When Mo3ReS5Se3 in Pm (+2% uniaxial strain along [010]) is calculated with PBE+D3(BJ), the theoretical E_gap is 0.00 eV.

When Ge2 Nb1 Sn1 in P3m1, no. 156 is calculated with PBE, the theoretical E_gap is 0.00 eV.

We ran RPBE on TlBiSe2 in R-3m (remark: doubtful: so small a gap may close between the k-points) and found that its theoretical E_gap is 0.03 eV.

We ran r2SCAN+rVV10 on ordered Hf0.5Zr0.5S2 in P-3m1, no. 164 (-1.6% (0001) biaxial strain) and found that its theoretical E_gap is 0.90 eV.

When wolframite NiWO4 is calculated with PBE, the theoretical E_gap is 0.66 eV. When it is measured, the optical gap is 3.0 eV (from a Tauc plot that assumes an indirect gap, at room temperature, by optical absorption, on a platelet of compacted powder).

We ran LDA on SnGeSe2 in Pmc21 (+0.5% biaxial strain in the (001) plane) and found that its theoretical E_gap is 0.52 eV.

When N2 Nb1 V1 in P-6m2, no. 187 (+1% (11-20) biaxial strain) is calculated with PBE, the theoretical E_gap is 0.00 eV.

We ran r²SCAN on Al1 Na1 Pt3 in P6/mmm, no. 191 and found that its theoretical E_gap is 0.00 eV.

When MgZnIn4O8 in F-43m is calculated with SCAN, the theoretical E_gap is 2.11 eV.

We ran PBE on Al3 In1 Mg2 O8 in R-3m, no. 166 (-4.5% (10-10) biaxial strain) and found that its theoretical E_gap is 3.81 eV.

We ran GW (G₀W₀@PBE) on S2 W1 in P6_3/mmc, no. 194 (+1.5% (0001) biaxial strain) (remark: doubtful: the step to a band edge, which was taken from another method's bands, may not hold here) and found that its theoretical E_gap is 1.32 eV. When unstrained S2 W1 (2H, P63/mmc) is measured, the band gap is 1.35 eV.

We ran rSCAN on B4 N3 Sb1 in P-43m, no. 215 and found that its theoretical E_gap is 0.00 eV.

We ran PBEsol on Mo2Re in Fmmm (+2% biaxial strain in the (001) plane, other dimensions held) and found that its theoretical E_gap is 0.00 eV. As measured, unstrained Mo2Re (phase not stated) has a band gap of 0 eV (a metal, no gap).

We ran PBE0 on As2 Bi2 Nb3 Ta1 in Cm, no. 8 (-4.5% (010) biaxial strain) and found that its theoretical E_gap is 0.00 eV.

When SnWO5 in I4mm is calculated with HSE06, the theoretical E_gap is 3.65 eV.

When Nb1 Rh2 in P6_422, no. 181 (pressurized to 4.5 GPa) is calculated with PBE, the theoretical E_gap is 0.00 eV.

When tetragonal ZrO2 (uniaxial strain ∥ [110]: -1.5%) is calculated with HSE06@PBE, the theoretical E_gap is 6.10 eV. In experiments on unstrained ZrO2 (tetragonal, P42/nmc), the band gap is 5.8 eV.

When Zn2SSe in P-4m2 is calculated with r2SCAN+D3(BJ), the theoretical E_gap is 2.28 eV.

We ran LDA on Hf2ZrC3 in P21/m and found that its theoretical E_gap is 0.00 eV.

We ran GW (G₀W₀@PBE) on tetragonal PbTiO3 in P4mm and found that its theoretical E_gap is 3.24 eV.

When Hf1 O6 Pb2 Zr1 in P4/mmm, no. 123 is calculated with mBJ, the theoretical E_gap is 3.56 eV.

When fluorite-type SiO2 is calculated with HSE06@PBE, the theoretical E_gap is 3.27 eV. Experimentally, SiO2 (α-quartz, P3121) has a band gap of 8.9 eV.

We ran r²SCAN on willemite-II Si3N4 and found that its theoretical E_gap is 4.65 eV. In experiments on Si3N4 (amorphous), the band gap is 5.0 eV (298 K).

When Mg2CdZnO4 in Pm is calculated with PBE0@PBE, the theoretical E_gap is 3.51 eV.

We ran LDA on Al2 As4 B1 In1 in Pm, no. 6 (uniaxial strain ∥ [100]: -1.6%) and found that its theoretical E_gap is 0.50 eV.

When Ge7Si in R3 is calculated with LDA, the theoretical E_gap is 0.00 eV.

When Cd1 Hg3 S2 Se2 in P3m1, no. 156 (pressurized to 8 GPa) is calculated with HSE06, the theoretical E_gap is 0.45 eV.

We ran PBEsol on a 2D form of Mo3 S4 Se2 and found that its theoretical E_gap is 1.74 eV.

We ran PBEsol+U on BaMoP2O8 in C2/m (+2% uniaxial strain along [001]) and found that its theoretical E_gap is 1.19 eV.

We ran HSE06@PBE on In1 N1 O4 in P3_221, no. 154 (uniaxial strain ∥ [11-20]: -1%) and found that its theoretical E_gap is 3.36 eV.

We ran GW (G₀W₀@PBE) on Hf1 S1 Se1 in P3m1, no. 156 and found that its theoretical E_gap is 1.24 eV.

We ran r²SCAN on Ag3 Na1 S2 in Fd-3m, no. 227 and found that its theoretical E_gap is 1.62 eV.